Sc4PtIn3 (P4/mmm), (110) surface, 4.6 Å film
functional: r²SCAN
surface energy per unit area: 1.05 J/m²

Pt2Te3 (R-3m)
functional: r²SCAN
length of lattice vector a: 4.024 Å
cell parameter along the c axis: 53.03 Å
expt.: a = 4.003, c = 50.89 Å (rhombohedral, hexagonal axes)

SiBiTe3 (R-3), sheet, 1 layer
functional: MS1
theoretical band gap: 1.63 eV
expt.: bulk SiBiTe3 (R-3): band gap 0.25 eV (infrared absorption edge)

Sr2As (I4/mmm), Ge_As, 1 in 10
functional: MS1
remark: doubtful: it includes the strain energy of another functional's geometry
substitution energy E_sub: 1.30 eV

FeSi2 (P4/mmm), Ca substituting for Fe, 1 in 8
functional: PBEsol+SOC
density of states within about 0.4 eV of the Fermi energy: 0.482 states/eV per atom
total spin magnetic moment of the cell: 2.438 Bohr magnetons
largest on-site spin moment: 0.591 Bohr magnetons
maximum magnitude of the site-projected orbital moment: 0.011 Bohr magnetons

RhPt4 (R-3m)
functional: r2SCAN+D3(BJ)-ATM
density of states within about 0.4 eV of the Fermi energy: 1.488 states/eV per atom

HfAuAg (I4mm), neutral C interstitial, 27-atom cell, from the pure elements
functional: r²SCAN
formation enthalpy: 1.95 eV

δ-Al3Ni2 (P-3m1), Li substituting for Al (6-fold site), 1 in 18
functional: r²SCAN
length of lattice vector a: 3.997 Å
cell parameter along the c axis: 4.874 Å
doped-site bond distance d_avg, averaged over the 6 nearest neighbours: 2.430 Å
relative variation of the volume per atom: -0.174 %

W2SnS5Te (Cm), atomically thin sheet, 2 layers
functional: MS-PBEl
theoretical E_g^dir: 0.531 eV

Fe5Co2Rh (I4/mmm)
functional: PBEsol
transverse acoustic velocity v_T in polycrystalline form: 3.384 km/s
θ_D^el: 496.5 K

Ti6Rh7Al16 (Fm-3m), Cd_Al (9-fold site), 1 in 16
functional: PBEsol
density of states within about 0.4 eV of the Fermi energy: 0.608 states/eV per atom

Hf2BN (Cmcm), (100)-oriented surface, 8.3 Å film
functional: PET-OMat-S (machine-learned potential)
surface energy per unit area: 2.38 J/m²

Nb4ZnSnC2 (P-6m2), (11-20)-oriented surface, 4.8 Å film
functional: HSE06
density of states within about 0.2 eV of the Fermi energy: 0.350 states/eV per atom

CeCrS3 (Pnma), (010) surface, 3.7 Å film
functional: PBEsol
mean nearest-neighbor separation: 2.317 Å
film thickness measured between the outermost atomic centers: 3.000 Å
minimum interatomic distance: 2.216 Å

GdCuOSe (P4/nmm), (100)-oriented surface, 5.8 Å film
functional: PBEsol
largest on-site spin moment: 6.835 Bohr magnetons

CaMn2Bi2 (P21/m), (010) surface, 6.1 Å film
functional: HSE06
remark: not the ground state
net magnetization: 1.73 μ_B/atom

Ta3PbS6 (P6_3/mcm), neutral Vac_Ta (site 2 of 2), 40-atom cell
functional: r²SCAN
average outward relaxation of the first-neighbor shell around the defect: 0.059 Å
greatest distance moved by any host atom: 0.093 Å

FeCoNiAl (F-43m), neutral Co_Al, 32-atom cell
functional: rMS-RPBEl
density of states within about 0.4 eV of the Fermi energy: 0.700 states/eV per atom
spin polarisation in the vicinity of the Fermi level: -52.50 %
largest on-site spin moment: 2.981 Bohr magnetons

U2Pd2Sn (P4/mbm), (100)-oriented surface, 3.7 Å film
functional: r²SCAN
remark: doubtful: it includes the strain energy of another functional's geometry
surface energy per unit area: 1.49 J/m²

InMnVF6 (P312), (11-20)-oriented surface, 8.2 Å film
functional: HISS
net magnetization: 0.78 μ_B/atom

Ag2CdSiSeTe3 (Cm), (010) surface, 13.1 Å film
functional: TASK
theoretical E_g^dir: 1.634 eV

LiRuBi2O6 (P2_1/c), neutral Vac_Li, 40-atom cell
functional: PBEsol+DMFT
remark: not the ground state
largest local d moment surviving at long times in the paramagnet: 2.105 Bohr magnetons
maximum instantaneous local moment of a d shell: 2.491 Bohr magnetons

NiS2 (Pnnm)
functional: r²SCAN
length of lattice vector a: 4.576 Å
lattice parameter b: 5.583 Å
cell parameter along the c axis: 3.505 Å
crystallographic density D_x: 4.555 g/cm3
mean nearest-neighbor separation: 2.159 Å
minimum interatomic distance: 2.074 Å
expt.: NiS2 (Pa-3): density 4.435 g/cm³ (300 K)

TiFe4Zn (F-43m)
functional: PBEsol
remark: doubtful
density of states within about 0.4 eV of the Fermi energy: 0.794 states/eV per atom
spin polarisation in the vicinity of the Fermi level: 3.82 %
largest on-site spin moment: 1.592 Bohr magnetons

RbCl2F (Cm)
functional: PBEsol
CBM effective mass: 1.11 m0

Y4SnBi2 (I-42d), Pb substituting for Sn, 1 in 4
functional: r²SCAN
density of states within about 0.4 eV of the Fermi energy: 0.867 states/eV per atom

RhCo3Ni2Al6 (Fmmm)
functional: r2SCAN+rVV10
density of states within about 0.4 eV of the Fermi energy: 0.270 states/eV per atom
spin polarisation in the vicinity of the Fermi level: 19.75 %
largest on-site spin moment: 1.108 Bohr magnetons

Ti4Mo3 (C2/m), (100)-oriented surface, 9.5 Å film
functional: HSE06
remark: doubtful: it includes the strain energy of another functional's geometry
surface energy per unit area: 2.71 J/m²

Hf2TiNi2 (Immm)
functional: HSE06
density of states within about 0.2 eV of the Fermi energy: 0.744 states/eV per atom

B2 ScZn (Pm-3m), (110)-oriented surface, 7.0 Å film
functional: PBEsol
work function φ: 4.00 eV

Ga5PAs3Sb (R3m), (11-20) surface, 4.0 Å film
functional: HSE06
E_vac − E_VBM: 5.65 eV

Ga2Al4N5As (Cm), neutral N vacancy (site 3 of 5), 24-atom cell, from the pure elements
functional: r2SCAN+rVV10+SOC
remark: doubtful: it includes the strain energy of another functional's geometry
formation enthalpy: 2.78 eV